Computed values

crystal, symmetry, system, theory, result, observed
Nb3Cl7 (niobium chloride), Cmce, -, r2SCAN+rVV10, ρ 3.84 g cm⁻³; signed distance to the hull of all other phases (positive above) -11 meV atom⁻¹; cohesive energy of the solid 4.55 eV per atom, density 3.78 g/cm³
Zr2FeNiSb2 (zirconium iron nickel antimonide), I-42d, -, r2SCAN+rVV10, shear modulus μ 83 GPa; elastic modulus 210 GPa, -
Mg5Bi2Se2 (magnesium bismuth selenide), I-42d, -, r2SCAN+rVV10, cell volume per atom 28.4 Å^3/atom, -
Sc2Nb2C3 (scandium niobium carbide), R-3m, -, r²SCAN, cell volume per atom 13.6 Å^3/atom, -
tantalum digermanide, Pnma, -, r²SCAN, cell volume per atom 16.8 Å^3/atom, TaGe2 (P6222): volume 15.79 Å³/atom (diffraction)
Ca16Y24ZnGe23 (calcium yttrium zinc germanide), Amm2, -, r²SCAN, cell volume per atom 25.9 Å^3/atom, -
Na2GeMoO6, P-31c, -, r²SCAN, enthalpy of formation -2.00 eV per atom, -
Pt-Ag-Au compound Pt2AgAu3, Cmcm, (011)-oriented surface, r2SCAN+rVV10, vacuum work function 5.07 eV, -
LiInSi2N4, Pc, -, r²SCAN, net magnetic moment μ 0.00 μB/atom, -
ordered Ta0.5Nb0.5C, R-3m, H(i), r²SCAN, binding energy for single-H insertion -1.81 eV; relaxation volume of one H interstitial 3.6 Å^3; net cell magnetic moment change ΔM for one added H atom 0.00 μ_B, -
LuFeC2 (lutetium iron carbide), Amm2, -, GGA-PBEsol, shear modulus μ 97 GPa; elastic modulus 248 GPa, -
PtTi2O6 (platinum titanium oxide), Pnma, -, r2SCAN+U, ρ 6.17 g cm⁻³, -